Computed values

monoclinic HfO2 (space group P21/c), +1.5% uniaxial strain along [010]; DFT (PBE); mean atomic volume 11.7 Å³ per atom [experimental value: unstrained HfO2 (P21/c): volume 11.53 Å³/atom (diffraction)]
titanium(IV) oxide(B) (space group No. 12), +3% biaxial strain in the (001) plane, other dimensions held; DFT (PBEsol); directionally averaged hole effective mass (harmonic mean) 3.944 m_0; strain energy per atom 27.06 meV/atom; mean in-plane stress σ$_{∥}$ (positive = tensile) 11.59 GPa [experimental value: unstrained TiO2 (anatase, I41/amd): hole mass 0.8 m_e]
ordered Sn$_{0.3125}$Ge$_{0.0625}$Si$_{0.625}$ (space group No. 3), +1% biaxial strain in the (100) plane; DFT (r2SCAN); strain energy per atom 1.885 meV/atom; mean in-plane stress σ$_{∥}$ (positive = tensile) 1.271 GPa
HfTi$_{2}$CrN$_{4}$ (space group No. 10), +0.8% biaxial strain in the (001) plane; PET-OMat-S (machine-learned potential); strain energy per atom 1.630 meV/atom; mean in-plane stress σ$_{∥}$ (positive = tensile) 3.246 GPa
ordered AlP$_{0.6}$As$_{0.4}$ (space group No. 160), +4.5% biaxial strain in the (0001) plane; DFT (PBEsol); calculated direct band gap 1.421 eV
ordered PtS$_{0.5}$SeTe$_{0.5}$ (space group No. 156); PBE+D3(BJ); ρ$_{calc}$ 9.643 g/cc; average nearest-neighbour interatomic distance 2.566 angstrom; a-axis lattice constant 3.587 angstrom; c-axis length 10.94 angstrom; mean distance d$_{avg}$ of the 6 nearest atoms from the Pt site 2.579 angstrom
ordered Cd$_{0.5}$Zn$_{0.5}$Se (space group No. 156), on the lattice of CdZnS2; HSEsol; calculated direct band gap 2.065 eV [experimental value: unstrained Cd0.5Zn0.5Se (alloy, F-43m): band gap 2.1 eV (experimental value quoted from Adachi's 2009 compilation)]
TaTi$_{2}$C$_{2}$N (space group No. 107); WC (remark: doubtful: it includes the strain energy of another functional's geometry); formation enthalpy -1.31 eV/atom